Calculated properties

Q: What does HSE06@PBE give for CdSnS2 (P3m1)?
A: The theoretical VBM–CBM gap is 1.33 eV.

Task: estimate the GW (G0W0@PBE) result for Mg3HgS2Se2 (P3m1) (biaxially strained by -2% in the (11-20) plane).
Answer: theoretical VBM–CBM gap 1.89 eV

Task: estimate the GGA-PBEsol result for HfLi8O6 (R-3) (+2% equibiaxial strain in (0001), other strain components zero).
Answer: theoretical VBM–CBM gap 5.08 eV

Q: What does HSE06@PBE give for AlGa3P4 (Cm) (biaxially strained by +3% in the (001) plane)?
A: The theoretical VBM–CBM gap is 1.82 eV.

Task: estimate the HSEsol result for AlGaCu2O4 (Pnnm) (biaxially strained by -1.5% in the (001) plane).
Answer: theoretical VBM–CBM gap 3.14 eV
As measured, unstrained CuAl0.5Ga0.5O2 (alloy, R-3m) has a band gap of 2.84 eV (optical absorption).

Q: What does r²SCAN give for Sn2Ag3Au3 (Pmm2) (constrained to the Ni3Ag3Sn2 lattice)?
A: The theoretical VBM–CBM gap is 0.00 eV.

Task: estimate the r2SCAN+D3(BJ) result for NbNBr (Pmn2_1) (+1.5% strain along [100], no Poisson relaxation).
Answer: theoretical VBM–CBM gap 0.00 eV

Task: estimate the B3LYP result for Zn2SeTe (P3m1).
Answer: theoretical VBM–CBM gap 1.68 eV
Measurements on ZnSe0.5Te0.5 (alloy, F-43m) find a band gap of 2.3 eV.

Q: What does HSE give for HfGe3O8 (Immm)?
A: The theoretical VBM–CBM gap is 3.10 eV.

Q: What does PBE0 give for InCu2ScO4 (C2/m)?
A: The theoretical VBM–CBM gap is 3.29 eV.

Q: What does r2SCAN+D3(BJ) give for AlBN2 (P-6m2) (at 4 GPa)?
A: The theoretical VBM–CBM gap is 2.57 eV.

Q: What does HSE06@PBE give for an ultrathin sheet of tin(II) sulfide?
A: The theoretical VBM–CBM gap is 1.86 eV.

Task: estimate the PBE0 result for Ga2InAs3 (P3m1) (biaxially strained by +0.8% in the (10-10) plane) (remark: doubtful: the step to a band edge, which was taken from another method's bands, may not hold here).
Answer: theoretical VBM–CBM gap 1.10 eV

Task: estimate the LDA result for an ultrathin sheet of SnMgS2 (uniaxially strained by +4% along a shortest lattice vector).
Answer: theoretical VBM–CBM gap 1.35 eV

Task: estimate the rev-vdW-DF2 result for α-tungsten.
Answer: theoretical VBM–CBM gap 0.00 eV
When it is measured, the band gap is 0 eV (a metal, no gap).

Q: What does LDA give for RbCsClI (P4mm) (-3.6% equibiaxial strain in (001), other strain components zero)?
A: The theoretical VBM–CBM gap is 3.91 eV.

Task: estimate the HSE result for Sn3WTe8 (P-6m2) (constrained to the WMo3Te8 lattice).
Answer: theoretical VBM–CBM gap 0.00 eV

Q: What does HSE give for Pb4SSe3 (P4/mmm)?
A: The theoretical VBM–CBM gap is 0.68 eV.

Q: What does HSE06@PBE give for zirconium molybdate (C2/c) (biaxially strained by -1.5% in the (010) plane)?
A: The theoretical VBM–CBM gap is 4.66 eV.

Task: estimate the r2SCAN+D3(BJ) result for GeSnS3Se (P3m1) (biaxially strained by -4.5% in the (0001) plane).
Answer: theoretical VBM–CBM gap 0.00 eV

Q: What does GGA-PBE give for Pb2Cr3Mo3 (R32)?
A: The theoretical VBM–CBM gap is 0.00 eV.

Task: estimate the LDA result for a sheet of HfZrSn2Te8 (+1.5% biaxial strain in its plane).
Answer: theoretical VBM–CBM gap 0.00 eV

Task: estimate the GW (G0W0@LDA) result for cubic calcium metasilicate perovskite (Pm-3m).
Answer: theoretical VBM–CBM gap 5.70 eV

Q: What does GGA-PBEsol give for AlMn2ScAs (I4mm) (collinear AFM, moments changing sign from one (100) plane to the next)?
A: The theoretical VBM–CBM gap is 0.00 eV.